Computed values

| crystal | symmetry | system | experiment | functional | result |
|---|---|---|---|---|---|
| GaFrS$_2$ | C2/c | - | - | DD-PBE0 | theoretical smallest direct gap 4.969 eV |
| chalcopyrite ZnSnP2 | I-42d | +3% uniaxial strain along [110] | unstrained ZnSnP2 (I-42d): thermal conductivity = 4.2 W/(m K) (polycrystal, 300 K, flash thermal diffusivity) | PET-OMat-S (machine-learned potential) | mean lattice thermal conductivity at 300 K 27.40 W/(m K); lattice thermal conductivity across the c axis at 300 K 27.26 W/(m K); lattice thermal conductivity along the c axis at 300 K 27.67 W/(m K); mean lattice thermal conductivity at 300 K with a single isotope of each element 30.48 W/(m K) |
| CuTa | Cmcm | at the lattice parameters of TaIr | - | LDA | density of states within about 0.2 eV of the Fermi level 1.073 states/eV per atom; mean Fermi velocity 2.438 10⁵ m/s |
| Zn$_5$CdSSe$_5$ | Cm | - | - | optB88-vdW+U | theoretical band gap 1.36 eV |